Crystal  Space group  Case  Method  Remark  Calculated band gap [eV]  observed
Zr2O3Te  Pmm2  -  PBE  -  0.33  -
MgZnBi4O12  Pm  biaxial ε_∥ = +1.6%, (001) plane  HSE03  -  0.78  -
Sc2InN3  P-3m1  using the Sc2GaN3 cell parameters  GW (G0W0@PBE)  -  1.93  -
FeCoPtNi  Pmmm  biaxial ε_∥ = +1.5%, (001) plane  WC  -  0.00  -
1T-MoSe2  -  -  HSE03  -  0.00  MoSe2 (P63/mmc): band gap 1.09 eV (indirect, bulk)
AlB5N3P3  P3m1  -  PBE  -  0.00  -
In2CuP  Cmcm  on the lattice of Na2CuP  PBEsol  -  0.00  -
RuCo2Cu  Cm  biaxial ε_∥ = +1.5%, (100) plane  PBE  -  0.00  -
ordered Sn0.5Ge0.5Te  C2/m  biaxial ε_∥ = -1.5%, (100) plane  r2SCAN  -  0.00  -
alpha-GeSe  Pnma  -  HSE06  -  1.43  band gap 1.0 eV (single crystal, optical absorption)
Sb4Se3S3  Pmn21  -2.4% biaxial strain in the (010) plane, other dimensions held  LDA  doubtful: the k-points may have missed a band edge, or a crossing of bands  0.67  Sb4Se3S3 (alloy, Pnma): band gap 1.33 eV (nanostructure, optical absorption)
YInSi2O7  C2  -1% uniaxial strain along [001]  PBE  -  3.49  -
YbMg2Bi2  P-3m1  biaxial ε_∥ = -1.2%, (0001) plane  PW91  -  0.00  unstrained YbMg2Bi2 (P-3m1): band gap 0.3 eV (powder, thermal gap from Arrhenius fit of intrinsic resistivity)
Li2SnWO6  P4/m  at p = 10 GPa  HSE06  -  3.80  -
Ca4GeN4  P2_1/c  biaxial ε_∥ = -3%, (010) plane  HSE06  -  2.53  -
rutile GeO2  -  -  WC  -  0.90  band gap 4.68 eV (rutile, 10 K, optical absorption)
ordered WS1.5Se0.5  -  2D sheet, uniaxial ε = +2% along the shortest lattice translation  HSE06  -  2.18  -
Ga3PAs2  P3m1  uniaxial strain ∥ [1-100]: -3%  HSE06@PBE  -  1.27  -
ordered Ge0.75Sn0.25I2  P3m1  -  LDA  -  1.53  -
BaCo2CN  Fmmm  +1.5% biaxial strain in the (001) plane  PBE  -  0.00  -
cubic BaZrO3  Pm-3m  -  PBE  -  3.18  band gap 5.3 eV (cubic perovskite)
chalcopyrite ZnSnP2  -  biaxial ε_∥ = +2.4%, (100) plane  PBEsol  -  0.53  unstrained ZnSnP2 (I-42d): band gap 1.66 eV (298 K, direct)
Ga3As2N  -  2D sheet, using the Ga3P2N cell parameters  HSE03  -  1.72  -
ordered MoSe1.5Te0.5  Pmn2_1  -  HSE06@PBE  -  1.11  MoSe1.5Te0.5 (alloy, P63/mmc): optical gap 1.42 eV (1 layer, photoluminescence peak)